Computed values

## MgBi2O6 in P42/mnm
r2SCAN results
volume per atom: 13 Å^3/atom

## hexagonal LuIrAl in P-62m, -3.6% isotropic strain within the (0001) plane
HSE12s+SOC results
volume per atom: 18 Å^3/atom

## monoclinic YMnFeSi2 in C2
PBEsol results
volume per atom: 15 Å^3/atom

## hexagonal MgWN2 in P63/mmc, +2% isotropic strain within the (0001) plane
MACE-MPA-0 (machine-learned potential) results
volume per atom: 10 Å^3/atom

## trigonal InB2NAs2 in P3m1
r2SCAN results
volume per atom: 14 Å^3/atom

## TaNbRu4 in P-3m1
HSE06 results
volume per atom: 15 Å^3/atom

## Cs2InH5 in P4/mmm
LDA results
volume per atom: 20 Å^3/atom

## tetragonal PbSi3 in P-4m2
PBEsol results
volume per atom: 24 Å^3/atom

## hexagonal tungsten monocarbide, -0.75% isotropic strain within the (11-20) plane
HSE06 results
volume per atom: 10 Å^3/atom
measured: unstrained WC (P-6m2): volume = 10.38 Å³/atom (diffraction)

## tetragonal Zr2Ta3NbN2 in P4mm, +1.6% isotropic strain within the (001) plane
r2SCAN results
volume per atom: 16 Å^3/atom

## tetragonal Hf3NbO8 in P-4m2, -0.75% isotropic strain within the (001) plane
rev-vdW-DF2 results
volume per atom: 11 Å^3/atom

## rhombohedral Au4B in R-3m
PET-OMAD-S (machine-learned potential) results
volume per atom: 16 Å^3/atom

## Ni3PdPt4Sn4 in Cm
SevenNet-l3i5 (machine-learned potential) results
volume per atom: 17 Å^3/atom

## ZrNiAl-type ErAgSn
PBEsol results
volume per atom: 23 Å^3/atom

## KLiAgAs in R3m
r2SCAN results
volume per atom: 25 Å^3/atom

## trigonal In2Ga2AsSb3 in P3m1
HSE12s results
volume per atom: 30 Å^3/atom

## triclinic Cs2AlGaC4O12 in P-1
PET-OMat-S (machine-learned potential) results
volume per atom: 14 Å^3/atom

## orthorhombic Au4AgIn in Cmmm
PET-MAD-S 1.6 (machine-learned potential) results
volume per atom: 19 Å^3/atom

## orthorhombic aluminium tetraoxycarbide (Al4CO4) in Cmc21, +1% isotropic strain within the (001) plane
r2SCAN results
volume per atom: 12 Å^3/atom
measured: unstrained Al4CO4 (Cmc21): volume = 12.46 Å³/atom (diffraction)

## monoclinic Sc2TiC2 in C2/m
r2SCAN results
volume per atom: 15 Å^3/atom

## hexagonal iron monoxide (FeO) in P63/mmc, parallel magnetic moments
MS-PBEl results
volume per atom: 12 Å^3/atom
measured: FeO (R-3m): volume = 10.05 Å³/atom (10 K, diffraction)

## tetragonal Pb3Ti2O5F4 in I4/mmm, P = 16 GPa
r2SCAN results
volume per atom: 12 Å^3/atom

## rhombohedral CoAg in R-3m, P = 2 GPa
PBEsol results
volume per atom: 14 Å^3/atom

## BaSrZrTaO6 in P4/nmm
r2SCAN+D3(BJ)-ATM results
volume per atom: 14 Å^3/atom

## CaGeAs2O8 in C2/m
r2SCAN results
volume per atom: 12 Å^3/atom

## monoclinic TaTiPt10 in C2/m
EAM (force field) results
volume per atom: 15 Å^3/atom

## rhombohedral Ga3Al5N7As in R3m
MACE-MPA-0 (machine-learned potential) results
volume per atom: 12 Å^3/atom

## hexagonal krypton (Kr) in P63/mmc
vdW-DF3-opt1 results
volume per atom: 42 Å^3/atom

## monoclinic silver aluminum ditelluride (AgAlTe2) in Cm
MACE-MPA-0 (machine-learned potential) results
volume per atom: 32 Å^3/atom
measured: AgAlTe2 (I-42d): volume = 29.31 Å³/atom (diffraction)

## cubic MgAuSb in F-43m, +1% isotropic strain within the (001) plane
HSEsol results
volume per atom: 22 Å^3/atom

## cubic cadmium(II) selenide (CdSe) in Fm-3m
MS2 results
volume per atom: 23 Å^3/atom
measured: CdSe (P63mc): volume = 28.05 Å³/atom (diffraction)

## monoclinic ZrPd2RuSi4 in Pm
MACE-MPA-0 (machine-learned potential) results
volume per atom: 16 Å^3/atom